Simulation summary

With GW (G0W0@PBE), we obtain for beta-plumbous fluoride a calculated min. direct gap of 6.554 eV. As measured, it has a band gap of 5.84 eV (298 K, reflectance).
Calculations on strontium aluminum niobate (P4/mmm) (+0.8% isotropic strain within the (001) plane) with PBE0@PBE yield a calculated min. direct gap of 3.761 eV.
Calculations on cubic barium metatitanate (Pm-3m) with DFT-HSE06 yield a calculated min. direct gap of 3.225 eV. In experiments on it, the band gap is 3.41 eV (thermal gap from high-temperature equilibrium conductivity (above 600 C), conductivity minimum vs PO2).
Calculations on Cd4Se3Te (P3m1) with DFT-HSE06 yield a calculated min. direct gap of 0.920 eV.